DFT results

At the PBE+U level, GdCo<sub>3</sub>Ga<sub>9</sub> [R32] shows a largest local magnetic moment (spin contribution) of 6.930 μB.

According to GGA-PBE, willemite-II silicon nitride ((111) in-plane biaxial strain of +1.5%) has an ε<sub>s</sub> of 10. When unstrained Si3N4 (phase not stated) is measured, the static permittivity is 7 (microwave).

According to GGA-PBEsol, RuPbS<sub>4</sub> [Cmmm] (at 2.5 GPa) has a mean atomic volume of 21 Å³/atom.

At the r²SCAN level, RbAu4Al6 [P-6m2] (on the lattice of RbAu4In6) shows a calculated VBM–CBM gap of 0.0 eV.

At the r²SCAN level, In3Te2S [P-3m1] (+1.5% biaxial strain in the (0001) plane, other dimensions held) shows a density of electronic states g(E) within roughly 0.2 eV on either side of the Fermi level of 0.429 states/eV per atom, an energy difference ΔE with respect to the unstrained lattice of 4.185 meV/atom and an average in-plane normal stress (+ tensile, − compressive) of 1.570 GPa.

According to GGA-PBE, ordered Hf<sub>0.75</sub>Ti<sub>0.25</sub>O<sub>2</sub> [I-42m] (uniaxial [110] strain of +2.4%, laterally clamped) (remark: doubtful) has an effective mass of electrons of 2.78 m0.

According to GGA-PBEsol, beta-cristobalite silica [Fd-3m] (-1.2% strain applied along the [111] axis) has a mean atomic volume of 17 Å³/atom. Experimentally, unstrained SiO2 (Fd-3m) has a volume of 15.04 Å³/atom (diffraction).

According to SevenNet-0 (machine-learned potential), Hf<sub>5</sub>CuSn<sub>3</sub> [P6<sub>3</sub>/mcm] ((0001) in-plane biaxial strain of +1%) has an energy difference ΔE with respect to the unstrained lattice of 2.408 meV/atom and an average in-plane normal stress (+ tensile, − compressive) of 1.846 GPa.